Computed values

hybrid DFT (HSE06) run on Rh-Cu-Ga compound RhCuGa₂ (I-4m2), on the lattice of CoCuGa2 finished: N(E) within ~0.2 eV of EF = 0.179 states/eV per atom, avg. Fermi velocity vF = 10.21 10⁵ m/s
DFT (LDA) run on NbIrCo2 (P4/mmm), +1.6% biaxial strain in the (110) plane finished: N(E) within ~0.2 eV of EF = 0.857 states/eV per atom, avg. Fermi velocity vF = 3.168 10⁵ m/s, strain energy = 11.33 meV/atom, mean in-plane normal stress in the tension-positive convention = 8.989 GPa
DSH run on ScAl₂N₃ (scandium aluminum nitride) (Imm2) finished: calculated VBM–CBM gap = 4.5 eV
DFT (PBEsol) run on RbBeAs (rubidium beryllium arsenide) (P-6m2) finished: cell volume per atom = 24 Å³ per atom
AM05 run on Ba₂MnZn₂As₂O₂ (I4/mmm), +1% biaxial strain in the (001) plane, other dimensions held finished: magnetic moment = 0.5 μB/atom
PET-OMat-S (machine-learned potential) run on HfSiC₂ (P6₃mc) finished: formation energy = -0.1 eV/atom
GFN1-xTB (tight binding) run on Al2PAs (P3m1), +1.5% uniaxial strain along [0001] finished: cell volume per atom = 22 Å³ per atom
DFT (PBEsol) run on KPtO6I (P312) (remark: without LO-TO splitting) finished: highest optical phonon frequency at Γ = 647 cm^-1
HSE06+BSE run on Sr3MoO6 (C2/m) finished: binding energy of the lowest Q = 0 exciton = 1.401 eV, lowest bright exciton energy = 3.000 eV
DFT (r2SCAN) run on Cu3Au-type MnNi₃ finished: lowest zone-center optical phonon frequency (negative if imaginary) = 215.9 cm^-1
DFT (LDA) run on AgCu2AuSn2 (I4mm), +5.4% shear strain between [110] and [001] finished: calculated VBM–CBM gap = 0.0 eV
SOGGA run on K3NaMoWO8 (P3m1), +0.5% uniaxial strain along [11-20] finished: cell volume per atom = 17 Å³ per atom
EAM (force field) run on Ti2Pd3 (C2/m) finished: cell volume per atom = 16 Å³ per atom; vs expt.: Ti2Pd3 (Cmcm): volume = 15.33 Å³/atom (diffraction)
HISS+SOC run on Pb₄Se₃Te (R3m) finished: calculated VBM–CBM gap = 1.1 eV
DFT (r2SCAN) run on Co2GeS4 (I-42m) finished: maximum local spin moment = 2.243 Bohr magnetons
MACE-MPA-0 (machine-learned potential) run on PbMgSnS₃ (lead magnesium tin sulfide) (P3m1) finished: K0 = 56 GPa